{"compound": "Li4TaBiV2O12", "space_group": "R3", "system": "+1.6% biaxial strain in the (0001) plane", "method": "r2SCANh", "calculated band-gap energy [eV]": 2.49}
{"compound": "CdMnS2", "space_group": "Cm", "method": "DFT-r2SCAN", "crystal density [g/cm³]": 4.088, "average nearest-neighbor distance [Å]": 2.444, "cell parameter a [Å]": 6.980, "lattice constant b [Å]": 4.067, "lattice constant c [Å]": 7.017, "β (conventional cell) [°]": 109.3}
{"compound": "P2SrV", "space_group": "I4/mmm", "method": "DFT-PBEsol", "E_form [eV atom⁻¹]": -0.80}
{"compound": "C3PbSi3Sn", "space_group": "P3m1", "system": "(0001) biaxial strain, ε_∥ = +1.6%, ε_⊥ = 0", "method": "DFT-r2SCAN", "remark": "doubtful: the k-mesh, or the interpolation on it, may be too coarse", "D(E) averaged from about 0.2 eV below to about 0.2 eV above E_F [states/eV per atom]": 0.191}
{"compound": "Co6Pd", "space_group": "P-3m1", "system": "(0001) biaxial strain, ε = +0.75%", "method": "DFT-PBEsol", "mean atomic volume [Å³ per atom]": 11.2}
{"compound": "ZnWO4", "space_group": "P2/c", "method": "CHGNet 0.3.0 (machine-learned potential)", "mean atomic volume [Å³ per atom]": 11.6, "expt.": "volume 11.03 Å³/atom (diffraction)"}
{"compound": "Ti3SiO8", "space_group": "R-3", "system": "on the lattice of Sn3SiO8", "method": "DFT-PBEsol", "average nearest-neighbor distance [Å]": 1.925, "mean bond length between the Ti site and its 6 nearest neighbours [Å]": 2.080}
{"compound": "Co2GePd2Si3", "space_group": "Pm", "method": "DFT-PBEsol", "D(E) averaged from about 0.2 eV below to about 0.2 eV above E_F [states/eV per atom]": 0.294}
{"compound": "MnSnSe3", "space_group": "R3", "method": "DFT-PBE", "crystal density [g/cm³]": 5.514, "average nearest-neighbor distance [Å]": 2.587, "cell parameter a [Å]": 6.773, "lattice constant c [Å]": 18.68, "mean bond length between the Se site and its 4 nearest neighbours [Å]": 2.708}
{"compound": "CaO7Zn6", "space_group": "Imm2", "method": "MACE-MPA-0 (machine-learned potential)", "remark": "without LO-TO splitting", "top zone-centre optical mode [cm-1]": 517}
{"compound": "AlBN6Sc4", "space_group": "P3m1", "method": "DFT-r2SCAN", "calculated E_g^dir [eV]": 2.611}
{"compound": "AgAlAu", "space_group": "R3m", "method": "SevenNet-l3i5 (machine-learned potential)", "C44 [GPa]": 21.48, "ν_VRH": 0.417, "longitudinal sound speed in the polycrystalline material [km s⁻¹]": 3.454, "S-wave velocity of the polycrystalline material [km s⁻¹]": 1.300, "Debye temperature from elastic constants [K]": 169.8}